First-principles data

We ran HSE06 on the lanthanum hydride LaH3 (space group P63/mmc) and found that its volume per atom is 12.2 Å^3/atom.

When CoNiInSb (space group P21) is calculated with r2SCAN, the volume per atom is 15.7 Å^3/atom.

We ran PET-MAD-S 1.6 (machine-learned potential) on the hafnium gallium nitride Hf2GaN (space group R-3m) and found that its volume per atom is 15.5 Å^3/atom.

When the lanthanum rhodium palladium germanide La2RhPdGe4 (space group Amm2) is calculated with PBEsol, the volume per atom is 20.3 Å^3/atom.

When the Ta-Ti-Nb-V compound TaTiNb5V5 (space group P2/m) is calculated with r2SCAN, the volume per atom is 16.0 Å^3/atom.

Experimentally, Co (P63/mmc) has a volume of 11.07 Å³/atom (diffraction). When hcp Co is calculated with MEAM (force field), the volume per atom is 11.1 Å^3/atom.

We ran r2SCAN on the cesium manganese iodide Cs2MnI6 (space group Fm-3m) and found that its volume per atom is 42.6 Å^3/atom.

We ran EAM (force field) on Co4PdNi (space group P-6m2) and found that its volume per atom is 11.8 Å^3/atom.